First-principles data

zinc tin antimonide (ZnSnSb$_2$) (space group I$\bar{4}$2d)
functional: DFT (LDA)
bulk modulus B$_0$: 51 GPa
expt.: bulk modulus 52.6 GPa (polycrystal, from pulse-echo speeds of sound extrapolated to zero porosity)

AlIn$_2$N$_2$As (space group Imm2), $\mathrm{Ge_{In}}$, 1 out of 10
functional: hybrid DFT (HSE06)
substitutional energy: 1.20 eV

LaPt3Sb (space group I4mm), (100) surface, 10.4 Å film
functional: DFT (r2SCAN)
D(E) averaged from about 0.2 eV below to about 0.2 eV above E$_F$: 0.488 states/eV per atom

Cs2MoO2S2 (space group C2/c), (001) surface, 8.7 Å film
functional: hybrid DFT (HSE06)
calculated electronic band gap: 3.60 eV

AlGaS$_2$Se (space group Cm)
functional: r2SCAN+rVV10
hole effective mass m$_h$* harmonically averaged over directions: 1.012 m0

CrV (space group Cmmm), (010) face, thickness t = 8.3 Å
functional: DFT (LDA)
remark: doubtful: it includes the strain energy of another functional's geometry
surface energy per unit area: 3.33 J m⁻²

Hg$_3$S$_2$Te (space group Cc), (010) face, thickness t = 19.4 Å
functional: MS-PBEl
CBM depth below vacuum: 4.96 eV

Zn$_6$Ag$_5$La$_3$ (space group C2/m), $\mathrm{V_{Zn}}^{0}$ (6-fold site), simulation box of 28 atoms
functional: r2SCAN+D3(BJ)-ATM
D(E) averaged from about 0.4 eV below to about 0.4 eV above E$_F$: 0.584 states/eV per atom

YLa$_2$Mg (space group C2/m)
functional: HISS
calculated electronic band gap: 0.00 eV

Pd2Au3In3 (space group P31m), neutral Au-on-Pd antisite, 24-atom cell
functional: hybrid DFT (HSE06)
D(E) averaged from about 0.4 eV below to about 0.4 eV above E$_F$: 0.204 states/eV per atom

C40 vanadium digermanide
functional: PET-OMat-S (machine-learned potential)
formation energy: -0.16 eV/atom

Zr$_6$C$_2$N (space group P4$_2$/mnm), (110) face, thickness t = 7.7 Å
functional: HISS
WF: 3.32 eV

NbHf$_3$CN$_2$ (space group I4mm), (100) face, thickness t = 4.5 Å
functional: DFT-PBEsol
WF: 2.96 eV

Ga$_3$Ag$_3$Mg (space group R$\bar{3}$), $\mathrm{V_{Mg}}^{0}$, 28-atom cell, μ$_i$ = μ$_i$(pure element)
functional: DFT-PBEsol
energy of formation: 0.97 eV

SrPdAl3, (100) film, about 13 Å thick
functional: mBEEF
remark: doubtful
D(E) averaged from about 0.2 eV below to about 0.2 eV above E$_F$: 0.476 states/eV per atom

Sc3SeS2 (space group Immm), (001) surface, 16.7 Å film
functional: DFT (r2SCAN)
average nearest-neighbour interatomic distance: 2.600 Å
film thickness (nucleus to nucleus): 15.08 Å
minimum distance between any two atoms: 2.565 Å